Computed values

[DFT (PBEsol)] Cr2MoCo5 (Cmmm, No. 65): density of states within about 0.2 eV of the Fermi level = 1.212 states/eV per atom, shear modulus (Hill average) = 137.0 GPa, Young's modulus (Hill average) = 354.4 GPa, Poisson's ratio (Hill average) = 0.293, longitudinal speed of sound in a polycrystal = 7.037 km/s, transverse speed of sound in a polycrystal = 3.809 km/s
[MACE-MPA-0 (machine-learned potential)] Ru5Ir2Ni (R-3m, No. 166): volume = 14.1 Å³ per atom
[DFT (PBEsol)] Ag3PS4 (I-42m, No. 121), under biaxial strain of -3% in the (001) plane: energy relative to the unstrained cell = 6.481 meV/atom, mean in-plane stress, positive in tension = -1.670 GPa
[PET-OMAD-S (machine-learned potential)] GeSc2Se2Te2 (R-3m, No. 166): formation energy = -0.56 eV per atom
[DFT-LDA] RhZn2Ga (P2_1/m, No. 11), under biaxial strain of +1% in the (001) plane: density of states within about 0.2 eV of the Fermi level = 0.379 states/eV per atom
[DFT (r2SCAN)] NaZrPO5 (C2/c, No. 15), under biaxial strain of +3.6% in the (001) plane: computed band gap = 4.62 eV
[HSE06+D3(BJ)] C17H22B10 (P-1, No. 2), at 0.5 gigapascals (remark: doubtful: the cell isn't fully relaxed): volume = 8.7 Å³ per atom [observed: C17H22B10 (P-1) at ambient pressure: volume 9.63 Å³/atom (293 K, diffraction)]
[HSE06+BSE] Sr2ScAuO6 (Fm-3m, No. 225): binding energy of the lowest direct exciton = 0.915 eV
[DFT (r2SCAN)] Cu3Sn (P63/mmc), -2.4% biaxial strain in the (11-20) plane (remark: doubtful): density of states within about 0.2 eV of the Fermi level = 0.266 states/eV per atom
[hybrid DFT (HSE06)] Te (R-3, No. 148), at 1 gigapascals: volume = 34.3 Å³ per atom [observed: Te (P3221) at ambient pressure: volume 33.77 Å³/atom (diffraction)]
[PET-OMat-S (machine-learned potential)] TiRhCu2Ni2 (Imm2, No. 44): volume = 12.4 Å³ per atom
[r²SCAN+D3(BJ)] CSe2 (Pnma, No. 62): formation energy = 0.66 eV per atom